Calculated properties

PET-OMat-S (machine-learned potential) predicts that CoPdNi2 (space group C2/m) has a V/N of 12 Å³/atom.

PBEsol gives Mg5CdO6 (space group C2/m) (+1.5% biaxial strain in the (001) plane) a strain energy per atom of 4.423 meV per atom and an average of the two in-plane principal stresses (tension taken as positive) of 4.879 GPa.

MACE-MPA-0 (machine-learned potential) predicts that Ba4PbHf5O15 (space group P4/mmm, no. 123) has a V/N of 15 Å³/atom.

PBEsol predicts that MgHfSc2 (space group Pmm2, no. 25) (pressure: 8 GPa) has a lattice parameter a of 3.015 Å, a length of lattice vector b of 4.861 Å, a lattice constant c of 5.496 Å, a mass per unit volume of 6.033 g/cm3 and a mean nearest-neighbor separation of 3.004 Å.

MACE-MPA-0 (machine-learned potential) gives a freestanding sheet of BiSbSe3 (strained +4% along both in-plane axes) a lowest q = 0 optical phonon frequency ν_opt (minus sign if imaginary) of 42.43 cm^-1.

PBE+U predicts that Li2V4O9 (space group C2/c) has a highest spin magnetic moment among all atomic sites of 1.080 μB.

LDA gives Sr2HfZrO6 (space group P4/mmm) a calculated minimum direct band gap of 3.629 eV.

PBEsol gives AgCuGa2Se4 (space group I-4) a lattice parameter a of 5.738 Å, a lattice constant c of 11.21 Å, a mass per unit volume of 5.641 g/cm3, a mean nearest-neighbor separation of 2.435 Å, a d_min(Ga–first shell) of 2.438 Å and a longest Ga–X distance (X = first-shell neighbor) of 2.451 Å.

As measured, unstrained Se (P3121) has a volume of 26.10 Å³/atom (diffraction). PBE+D3(BJ) predicts that Se (space group P3121, no. 152) (-1% (0001) biaxial strain) has a V/N of 24 Å³/atom.

LDA gives a freestanding sheet of PtS2 (strained +4.8% along both in-plane axes) (remark: without LO-TO splitting) a highest optical phonon frequency at Γ of 323 cm^-1.

PBE predicts that Mn2STe (space group R3m, no. 160) (+0.75% [0001]/[11-20] shear strain) has a magnetic moment per atom of 2.4 μB per atom.

SCAN gives ScAlN2 (space group P4/mmm, no. 123) (+4.5% [100]/[001] shear strain) a calculated band-gap energy of 1.0 eV.

PBE gives InSc3O6 (space group R3, no. 146) (-1% (0001) biaxial strain) a V/N of 12 Å³/atom.

PET-OMat-S (machine-learned potential) predicts that GaNb2AsS4 (space group P-3m1) has a bulk modulus B0 of 71 GPa.

PBE+U gives GdPt2Ga2 (space group P4/nmm) a highest spin magnetic moment among all atomic sites of 6.920 μB.

EAM (force field) gives Ti3Cu2Al2 (space group I4mm, no. 107) a lowest q = 0 optical phonon frequency ν_opt (minus sign if imaginary) of 65.82 cm^-1.